AlInO3 [R32] was studied in HSEsol, where its calculated bandgap equals 3.85 eV.

Within DFT (r2SCAN), Hf2Au [I4/mmm] is found to have a volume of 20.2 Å3/atom. As measured, it has a volume of 20.19 Å³/atom (diffraction).

Within GFN1-xTB (tight binding), rutile titanium dioxide is found to have an energy relative to the C2/m phase of 6.22 meV atom⁻¹.

Within DFT (r2SCAN), WMoN2 [Pmc21] (-1.5% biaxial strain in the (100) plane) is found to have a volume of 9.9 Å3/atom.

MgK2F2Cl2 [I4/mmm] was studied in PET-MAD-S 1.6 (machine-learned potential), where its G_VRH equals 12.58 GPa, its isotropic Young's modulus in the Voigt–Reuss–Hill (VRH) scheme equals 32.81 GPa, its second-order elastic constant C11 equals 46.58 GPa, its second-order elastic constant C12 equals 8.13 GPa, its second-order elastic constant C13 equals 18.76 GPa and its second-order elastic constant C33 equals 82.07 GPa.

ScInZn4O7 [P63/mmc] was studied in DFT (PBE), where its frequency of the lowest Γ-point optical mode (negative values denote imaginary frequencies) equals 27.27 1/cm.

RuZrSr2O6 [P4/mmm] was studied in MACE-MPA-0 (machine-learned potential) (remark: not the ground state; without LO-TO splitting), where its highest optical phonon frequency at Γ equals 713 1/cm.

Hf3PbBa2O9 [P4/mmm] was studied in DFT (PBEsol), where its calculated smallest valence-to-conduction band gap at the same k-point equals 3.466 eV.

PbGe5 [P21] (-1% biaxial strain in the (001) plane) was studied in DFT (PBEsol), where its longest Pb bond length in the first coordination shell equals 2.876 Å and its lattice strain perpendicular to the (001) planes equals 0.741 %.

NiTi7Si8 [Pm] (-0.75% biaxial strain in the (001) plane) was studied in DFT (PBEsol), where its D(E) averaged from about 0.4 eV below to about 0.4 eV above EF equals 0.558 states/eV per atom, its strain energy equals 1.620 meV atom⁻¹ and its direction-averaged in-plane stress σip (positive for tension) equals -2.078 GPa.

A freestanding sheet of FeMnSSe was studied in hybrid DFT (HSE06) (remark: doubtful), where its max. atomic spin moment ms equals 3.882 μ_B.

Within DFT (PBE), RhPt2Pd2Au3 [P2/m] (-3% biaxial strain in the (001) plane, other dimensions held) is found to have an avg. NN distance rNN of 2.737 Å, a min. Au–1NN distance of 2.743 Å and a longest Au bond length in the first coordination shell of 2.885 Å.